Ca$_4$MgAg (P4/mmm, no. 123) by DFT-r2SCAN (remark: metallic, and in good metals electrons carry most of the heat) => electronic thermal conductivity by Wiedemann Franz at 300 K 53 W/(m K), bulk over shear modulus 1.97, longitudinal sound speed 4.12 km/s, transverse sound speed 2.27 km/s, mean sound speed 2.52 km/s, Debye temperature 234 K, minimum lattice thermal conductivity 0.47 W/(m K)
ScZnGa5 (P4/mmm) by DFT-r2SCAN (remark: metallic, and in good metals electrons carry most of the heat) => electronic thermal conductivity by Wiedemann Franz at 300 K 32 W/(m K), bulk over shear modulus 3.58, longitudinal sound speed 4.03 km/s, transverse sound speed 1.82 km/s, mean sound speed 2.05 km/s, Debye temperature 235 K, minimum lattice thermal conductivity 0.63 W/(m K)
Sc$_3$NiPt$_2$In$_3$ (P$\bar{6}$2m, no. 189) by DFT-r2SCAN (remark: metallic, and in good metals electrons carry most of the heat) => electronic thermal conductivity by Wiedemann Franz at 300 K 19 W/(m K), bulk over shear modulus 2.61, longitudinal sound speed 4.39 km/s, transverse sound speed 2.21 km/s, mean sound speed 2.48 km/s, Debye temperature 279 K, minimum lattice thermal conductivity 0.70 W/(m K)
TaNi2TeSe (Pnma) by r2SCAN+rVV10 (remark: metallic, and in good metals electrons carry most of the heat) => electronic thermal conductivity by Wiedemann Franz at 300 K (r2SCAN) 10 W/(m K), bulk over shear modulus 2.06, longitudinal sound speed 3.18 km/s, transverse sound speed 1.73 km/s, mean sound speed 1.93 km/s, Debye temperature 217 K, minimum lattice thermal conductivity 0.53 W/(m K)
Zr$_3$NiCuAuAl$_3$ (P$\bar{6}$, no. 174) by DFT-r2SCAN (remark: metallic, and in good metals electrons carry most of the heat) => electronic thermal conductivity by Wiedemann Franz at 300 K 9.7 W/(m K), bulk over shear modulus 1.90, longitudinal sound speed 5.74 km/s, transverse sound speed 3.19 km/s, mean sound speed 3.55 km/s, Debye temperature 412 K, minimum lattice thermal conductivity 1.0 W/(m K)
VWRh6 (P-6m2) by DFT-r2SCAN (remark: metallic, and in good metals electrons carry most of the heat) => electronic thermal conductivity by Wiedemann Franz at 300 K 46 W/(m K), bulk over shear modulus 2.01, longitudinal sound speed 6.19 km/s, transverse sound speed 3.38 km/s, mean sound speed 3.77 km/s, Debye temperature 469 K, minimum lattice thermal conductivity 1.3 W/(m K)
Sc2VCo3 (R-3m) by DFT-r2SCAN (remark: metallic, and in good metals electrons carry most of the heat) => electronic thermal conductivity by Wiedemann Franz at 300 K 42 W/(m K), bulk over shear modulus 2.47, longitudinal sound speed 6.25 km/s, transverse sound speed 3.20 km/s, mean sound speed 3.59 km/s, Debye temperature 446 K, minimum lattice thermal conductivity 1.2 W/(m K)
ScPd$_2$In$_2$ (P$\bar{3}$m1, no. 164) by DFT-r2SCAN (remark: metallic, and in good metals electrons carry most of the heat) => electronic thermal conductivity by Wiedemann Franz at 300 K 75 W/(m K), bulk over shear modulus 2.43, longitudinal sound speed 4.52 km/s, transverse sound speed 2.33 km/s, mean sound speed 2.61 km/s, Debye temperature 287 K, minimum lattice thermal conductivity 0.70 W/(m K)
Hf$_3$ZnO (Cmcm, no. 63) by DFT-r2SCAN (remark: metallic, and in good metals electrons carry most of the heat) => electronic thermal conductivity by Wiedemann Franz at 300 K 16 W/(m K), bulk over shear modulus 1.81, longitudinal sound speed 4.70 km/s, transverse sound speed 2.65 km/s, mean sound speed 2.95 km/s, Debye temperature 347 K, minimum lattice thermal conductivity 0.87 W/(m K)
IrPdB (Fdd2, no. 43) by DFT-r2SCAN (remark: metallic, and in good metals electrons carry most of the heat) => electronic thermal conductivity by Wiedemann Franz at 300 K 20 W/(m K), bulk over shear modulus 3.26, longitudinal sound speed 5.03 km/s, transverse sound speed 2.35 km/s, mean sound speed 2.65 km/s, Debye temperature 340 K, minimum lattice thermal conductivity 1.0 W/(m K)
WRh$_2$Cu (I4/mmm, no. 139) by DFT-r2SCAN (remark: metallic, and in good metals electrons carry most of the heat) => electronic thermal conductivity by Wiedemann Franz at 300 K 77 W/(m K), bulk over shear modulus 2.46, longitudinal sound speed 5.59 km/s, transverse sound speed 2.87 km/s, mean sound speed 3.22 km/s, Debye temperature 401 K, minimum lattice thermal conductivity 1.1 W/(m K)
Nb$_4$AlC$_2$P (P$\bar{6}$m2, no. 187) by DFT-r2SCAN (remark: metallic, and in good metals electrons carry most of the heat) => electronic thermal conductivity by Wiedemann Franz at 300 K 28 W/(m K), bulk over shear modulus 1.57, longitudinal sound speed 7.40 km/s, transverse sound speed 4.34 km/s, mean sound speed 4.81 km/s, Debye temperature 592 K, minimum lattice thermal conductivity 1.5 W/(m K)
Zr2GaC (P63/mmc) by DFT-r2SCAN (remark: metallic, and in good metals electrons carry most of the heat) => electronic thermal conductivity by Wiedemann Franz at 300 K (PBEsol) 30 W/(m K), bulk over shear modulus 1.44, longitudinal sound speed 6.38 km/s, transverse sound speed 3.83 km/s, mean sound speed 4.24 km/s, Debye temperature 491 K, minimum lattice thermal conductivity 1.2 W/(m K)
Ca2Zn6Ge3 (P-62m) by DFT-r2SCAN (remark: metallic, and in good metals electrons carry most of the heat) => electronic thermal conductivity by Wiedemann Franz at 300 K 13 W/(m K), bulk over shear modulus 1.57, longitudinal sound speed 4.75 km/s, transverse sound speed 2.79 km/s, mean sound speed 3.09 km/s, Debye temperature 347 K, minimum lattice thermal conductivity 0.82 W/(m K)
SrPtSi$_3$ (I4mm, no. 107) by DFT-r2SCAN (remark: metallic, and in good metals electrons carry most of the heat) => electronic thermal conductivity by Wiedemann Franz at 300 K 32 W/(m K), bulk over shear modulus 1.83, longitudinal sound speed 5.28 km/s, transverse sound speed 2.97 km/s, mean sound speed 3.30 km/s, Debye temperature 372 K, minimum lattice thermal conductivity 0.89 W/(m K) [observed: Debye temperature = 343 K (polycrystal, calorimetric, low-temperature heat capacity)]
TaMo$_4$ (I4/mmm, no. 139) by DFT-r2SCAN (remark: metallic, and in good metals electrons carry most of the heat) => electronic thermal conductivity by Wiedemann Franz at 300 K 150 W/(m K), bulk over shear modulus 2.14, longitudinal sound speed 6.02 km/s, transverse sound speed 3.23 km/s, mean sound speed 3.61 km/s, Debye temperature 426 K, minimum lattice thermal conductivity 1.1 W/(m K)